[GFN1-xTB (tight binding)] orthorhombic Al3P2As (space group #44), fixed Ga3P2As cell: bulk modulus B0 = 49 GPa
[LDA] rhombohedral Mn2SeTe (space group #160), non-spin-polarized (remark: doubtful): N(E) within ~0.4 eV of EF = 1.654 states/eV per atom
[PBEsol] monoclinic BaMoP2O8 (space group #12), (001) in-plane biaxial strain of +2%: maximum distance from P to its first-shell neighbors = 1.567 Å, out-of-plane strain ε⊥ for the (001) orientation = -1.655 %
[GFN1-xTB (tight binding)] trigonal Ge7Sn (space group #156): mean atomic volume = 25.2 Å^3/atom
[PBEsol] Ta2Al3C4 (space group P63/mmc): bulk modulus B0 = 225 GPa
[PBE] monoclinic Cd5S3Se2 (space group #8), ε_biax = +3% in the (001) plane, all other strains zero: effective mass of electrons = 0.08 m₀
[LDA] LiAlO2 (space group P3m1): computed band gap = 2.37 eV
[PBE+D3(BJ)] hexagonal ReSSe (space group #186) (remark: without LO-TO splitting): maximum zone-center phonon frequency (no LO-TO splitting) = 362 1/cm
[PBE+D3(BJ)] monoclinic Zr2WMoS8 (space group #6): N(E) within ~0.4 eV of EF = 0.549 states/eV per atom
[PBEsol] Hf2TiS3Se3, freestanding sheet: electron affinity = 5.53 eV
[LDA] Hf2TeSeS2, freestanding sheet, under an in-plane biaxial strain of +0.5%: harmonic average of the effective mass of holes over crystal directions = 0.200 m₀
[r2SCAN] Ge2HfZrO6 (space group P4mm): density ρ = 6.149 g cm⁻³, average nearest-neighbor distance ⟨dNN⟩ = 2.044 Å, lattice parameter a = 5.683 Å, c = 4.273 Å, Ge-site bond length averaged over the 4 nearest neighbours = 2.293 Å
[PET-OMAD-S (machine-learned potential)] CaF2-type NiSi2: mean atomic volume = 13.1 Å^3/atom [lab value: volume = 13.17 Å³/atom (diffraction)]
[PBE] CeMg2 Laves phase: N(E) within ~0.2 eV of EF = 2.988 states/eV per atom, spin polarization ratio near the Fermi energy = 68.85 %, maximum site-projected spin moment = 0.795 μB
[PBEsol] monoclinic GeSi3O8 (space group #12) (remark: doubtful: it includes the strain energy of another functional's geometry): formation energy from the elements = -2.47 eV atom⁻¹
[r2SCAN] In2AlNAs2 (space group Imm2), +1.2% shear strain between [001] and [010]: average nearest-neighbor distance ⟨dNN⟩ = 2.328 Å, shortest In–neighbor distance in the first coordination shell = 2.295 Å, maximum distance from In to its first-shell neighbors = 2.583 Å
[GW (G0W0 from PBE)] orthorhombic InBr (space group #63), uniaxial strain ∥ [100]: +2%: computed Eg^dir = 2.053 eV [lab value: unstrained InBr (Cmcm): smallest direct gap = 2.33 eV (2 K, polarised reflection)]
[PBEsol] TiSiN2O (space group Cc) (remark: doubtful): harmonic average of the effective mass of holes over crystal directions = 2.200 m₀
[PBEsol] CsCl-type MgPd, uniaxial strain ∥ [001]: +1%: min. optical phonon freq. at Γ (imag. as negative) = 249.1 1/cm
[PBEsol] monoclinic Mg3CdZn2O6 (space group #8), ε_biax = +2% in the (001) plane, all other strains zero (remark: doubtful): harmonic average of the effective mass of holes over crystal directions = 0.960 m₀
[PBEsol] CuAl2-type AgIn2, (100) in-plane biaxial strain of +1.2%: N(E) within ~0.2 eV of EF = 0.392 states/eV per atom, average of the two in-plane principal stresses (tension taken as positive) = 1.196 GPa
[PBEsol] monoclinic WMoPt2 (space group #6), uniaxial strain ∥ [001]: +1.5%: N(E) within ~0.2 eV of EF = 0.754 states/eV per atom, strain energy = 3.503 meV per atom, σ_uniaxial (tensile > 0) = 4.829 GPa
[PBE] hexagonal Au2AgPd (space group #187): density ρ = 14.68 g cm⁻³, average nearest-neighbor distance ⟨dNN⟩ = 2.872 Å, lattice parameter a = 2.897 Å, c = 9.466 Å, Pd-site bond length averaged over the 12 nearest neighbours = 2.881 Å
[PBEsol] hexagonal NdFeNi4 (space group #187), uniaxial strain ∥ [0001]: -2.4%: mean atomic volume = 13.4 Å^3/atom